DFT results

Compound, Symmetry, System, Theory, Remark, Result, experimental value
(010)-oriented Mg₂CdZnSe₄ surface, Cm, film thickness 4.2 Å, HISS, -, calculated energy gap 4.01 eV, -
LaAgAsF, -, "film with its surfaces parallel to the (100) planes, approximately 8 Å thick, indexed in the ordered unit cell, with Cl on the outermost F sites", r2SCAN, doubtful: the gap is so narrow that the bands may be crossed or inverted, calculated minimum vertical band gap 0.203 eV, -
(0001)-oriented Rh₃In₄ surface, R3̄m, film thickness 7.2 Å, vdW-DF-cx, doubtful: it includes the strain energy of another functional's geometry, surface energy per unit area 1.22 J/m^2, -
(112̄0)-oriented RbErO₂ surface, R3̄m, film thickness 3.4 Å, MS1, -, maximum site-projected spin moment 2.849 μ_B, -
(110)-oriented RbAlO₂ surface, I4̄2d, film thickness 7.9 Å, HSE06, -, VBM depth below vacuum 5.61 eV, -
Cd₂ZnS₃, Cc, -, r2SCANh, -, calculated energy gap 2.41 eV, -
In₄Ga₂As₃Sb₃, Pm, "neutral As-site vacancy (site 3 of 3), 24-atom cell, chemical potentials of the pure elements", PBEsol, -, E_f 2.19 eV, -
InTeS, Cmcm, "Sb substituting for Te, 1 in 12", WC, doubtful: it includes the strain energy of another functional's geometry, substitutional energy 0.34 eV, -
Zr₂Ti₂Se₅Te₃, P1, "Bi dopant on a Te site (site 2 of 3), 1 of 9 replaced", HSE06+D3(BJ), -, average DOS within approximately ±0.4 eV of the Fermi level 0.280 states/eV per atom, -
Y₂C, -, "film with its surfaces parallel to the (112̄0) planes, ≈7-Å-thick layer", PBEsol, -, average DOS within approximately ±0.2 eV of the Fermi level 0.917 states/eV per atom, -
(0001)-oriented Pt₂Te surface, P6₃/mmc, film thickness 17.4 Å, WC, -, average DOS within approximately ±0.2 eV of the Fermi level 0.399 states/eV per atom, -
Ca3ZnN, Pm-3m, -, HSE12s, -, average volume per atom 23.5 Å3/atom, -
(101)-oriented RhPd₅ surface, P4/mmm, film thickness 5.3 Å, r2SCAN, -, work function 5.01 eV, -
(001)-oriented LiRuO₃ surface, Pnma, film thickness 10.0 Å, HSE06, doubtful, calculated minimum vertical band gap 0.457 eV, -
A15 Mo₃Ir, -, "Fe dopant on an Ir site, 1 of 8 replaced", r2SCAN, -, average DOS within approximately ±0.4 eV of the Fermi level 0.970 states/eV per atom; spin polarization near the Fermi level 0.96 %; total spin moment ms of the cell 3.769 μ_B; maximum site-projected spin moment 2.854 μ_B, -
3R-CuGaO₂, -, "Mn dopant on a Cu site, with 7.69% manganese", r2SCAN, -, calculated largest energy gap near the Fermi level 0.784 eV; calculated energy gap between occupied and unoccupied states 0.000 eV, "undoped CuGaO2 (R-3m): band gap = 2.55 eV (powder, optical absorption)"
Cr2Ga2Se3S3, Cm, -, HSE06, doubtful: it includes the strain energy of another functional's geometry, formation energy referenced to the Cmc21 phases of CrGaSe₃ and CrGaS₃ 11.05 meV/atom, -
(110)-oriented FePt₅Zn₄ surface, P4/mmm, film thickness 6.0 Å, HISS, doubtful, average DOS within approximately ±0.2 eV of the Fermi level 0.153 states/eV per atom; spin polarization near the Fermi level -2.93 %, -
Fe₃Co₄Pd₃, P3m1, -, PBEsol+DMFT, -, largest long-lived d-shell local moment in the paramagnetic state 2.158 μ_B; highest instantaneous on-site magnetic moment of the d electrons 2.585 μ_B, -
Cd₅SeTe₄, I4̄m2, "neutral Cd self-interstitial, 30-atom host supercell", HSE06, -, calculated energy gap between occupied and unoccupied states 0.000 eV, -
MgLaNi₂Ga₂, P3̄m1, -, PBEsol, -, average DOS within approximately ±0.2 eV of the Fermi level 0.619 states/eV per atom; Hill-averaged shear modulus GH 39.85 GPa; Young's modulus (Voigt–Reuss–Hill average) 104.4 GPa; elastic tensor component C11 172.8 GPa; elastic tensor component C12 64.37 GPa; elastic tensor component C13 54.82 GPa, -
(001)-oriented Sc₂SiSe surface, Cmcm, film thickness 7.4 Å, r2SCAN+SOC, doubtful: it includes the strain energy of another functional's geometry, surface energy per unit area 1.27 J/m^2, -
Sr2Rh2Ga3, C2/m, "Cu substituting for Rh, 1 in 8", r2SCAN, "doubtful: the cells may differ in a second way, such as a distortion that only some of them made, so their differences needn't come from the stated change", a 11.18 Å; b 3.975 Å; length of lattice vector c 7.689 Å, -
CaZnPH, R-3m, "(11-20) surface, 6.0 Å film", HSE06, -, calculated minimum vertical band gap 2.006 eV, -
β′-Mg₉Si₅, -, -, BEEF-vdW, -, average DOS within approximately ±0.4 eV of the Fermi level 0.111 states/eV per atom, -
CdMn₂Br₆, C2/m, -, r2SCAN+rVV10, doubtful, directional harmonic mean hole mass ⟨1/mh*⟩⁻¹ 1.744 m0, -
SrY₃Pd₄, Cm, -, optB88-vdW, -, calculated energy gap 0.00 eV, -
Y₆CuBi₂, P31m, "neutral Bi on the Y site (11-fold site), 27-atom cell, chemical potentials of the pure elements", r2SCAN, -, E_f 0.56 eV, -
NaLi₂CrO₄, I4̄2m, "Mg dopant on a Na site, 1 of 4 replaced", r2SCAN, doubtful, substitutional energy -1.13 eV, -
(100)-oriented Zr₄PtGa surface, I422, film thickness 6.7 Å, rev-vdW-DF2, -, work function 3.56 eV, -
Sr₂Ca₆IrPd, Fm3̄m, "neutral Ir on the Ca site, 40-atom host supercell", PBEsol, -, average DOS within approximately ±0.4 eV of the Fermi level 0.726 states/eV per atom, -
rhombohedral Bi, -, -, LDA, doubtful, average DOS within approximately ±0.4 eV of the Fermi level 0.191 states/eV per atom, -